Calculations on hexagonal close-packed Pd with DFT (r2SCAN) yield a lowest Γ-point phonon frequency excluding acoustic modes (imaginary reported as negative) of 62.46 1/cm.

With DFT (PBE), we obtain for TiCd2 (P63/mmc) (lattice fixed to that of TiZn2) a nearest-neighbor distance averaged over all atoms of 2.634 angstrom and an average distance from the Cd site to its first coordination shell of 2.716 angstrom.

With PBEsol+U, we obtain for Pb2ZrTiO6 (Imm2) a theoretical min. direct gap of 2.857 eV.

Calculations on Zn3S2Te (I-4m2) (-3% biaxial strain in the (001) plane) with DFT (PBE) yield a strain component in the direction normal to (001) of 3.376 %.

With SCAN, we obtain for HfSnS4 (Cmmm) ((001)-plane biaxial strain: +2%) (remark: doubtful) a density of states within about 0.2 eV of the Fermi energy of 0.035 states/eV per atom.

Calculations on CaCd2P2 (P-3m1) (lattice fixed to that of CaCd2As2) with DFT (PBE) yield a lowest Γ-point phonon frequency excluding acoustic modes (imaginary reported as negative) of 68.68 1/cm.

With WC, we obtain for Na2PdI6 (Fm-3m) (remark: doubtful) a C11 of 12.14 GPa, a C12 of 24.76 GPa and a C44 of 8.23 GPa.

Calculations on Sr2NCl (R-3m) with HSE06@PBE yield a theoretical bandgap energy of 2.94 eV.

With vdW-DF-cx, we obtain for MnCo3PtNi3 (P-4m2) a theoretical bandgap energy of 0.00 eV.

With DFT (PBE), we obtain for CaMgSeTe (R3m) a ΔH_f of -1.39 eV per atom.

With DFT (PBE), we obtain for NbWMoSi6 (I4mm) a volume of 14.0 Å³/atom.

Calculations on Cd2ZnTe3 (Cm) with PET-MAD-S 1.6 (machine-learned potential) (remark: without LO-TO splitting) yield a highest-frequency Γ mode without LO–TO splitting of 172 1/cm.

With hybrid DFT (HSE06), we obtain for a sheet of Sn3GeS8 (+3% uniaxial strain along a shortest lattice vector, other dimensions held) a theoretical min. direct gap of 2.079 eV.

Calculations on SnGe2SiO8 (Imm2) (+3% biaxial strain in the (100) plane, other dimensions held) with PBE+D3(BJ) yield a theoretical min. direct gap of 1.069 eV.

With revPBE, we obtain for SrTiO3 (P63/mmc) a ΔH_f of -3.10 eV per atom. In the lab, SrTiO3 (Pm-3m) shows a formation enthalpy of -1671 kJ/mol, or -3.463 eV/atom (298 K, Kubaschewski's thermochemical tables).

With DFT (PBEsol), we obtain for NiIn2S4 (Fd-3m) (remark: not the ground state) a ΔH_f of -0.45 eV per atom.

Calculations on ScBi2FeO6 (R3) (+2.25% biaxial strain parallel to (0001), zero out-of-plane strain) with LDA+U (remark: not the ground state) yield a total magnetic moment per atom of 0.50 Bohr magnetons per atom.

With DFT (r2SCAN), we obtain for hexagonal V2N a density of states within about 0.2 eV of the Fermi energy of 0.513 states/eV per atom.

Calculations on BaPCl (Cc) with DFT (r2SCAN) yield a minimum first-shell distance around Cl of 2.249 angstrom and a maximum distance from Cl to its first-shell neighbors of 2.249 angstrom.

Calculations on TiSi3O8 (P3m1) ((10-10)-plane biaxial strain: +1.5%) with SevenNet-l3i5 (machine-learned potential) yield a volume of 19.3 Å³/atom.

Calculations on Cd3SeTe2 (P3m1) with PBE+D3 yield a volume of 32.9 Å³/atom.

With DFT (PBE), we obtain for Hf2Ti2CN3 (R3m) (+2% biaxial strain parallel to (0001), zero out-of-plane strain) a nearest-neighbor distance averaged over all atoms of 2.228 angstrom, a minimum first-shell distance around C of 2.199 angstrom and a maximum distance from C to its first-shell neighbors of 2.280 angstrom.

Calculations on K2ClBr (R-3m) (+1% biaxial strain in the (0001) plane) with DFT (r2SCAN) yield a lattice constant a of 4.603 angstrom, a lattice constant c of 22.11 angstrom, a ρ of 2.377 g cm⁻³, a nearest-neighbor distance averaged over all atoms of 3.209 angstrom, a minimum first-shell distance around K of 3.183 angstrom and a maximum distance from K to its first-shell neighbors of 3.286 angstrom.

Calculations on CdIn2Se4 (I-42m) (P = 4.5 GPa) with DFT (PBE) yield a volume of 26.6 Å³/atom.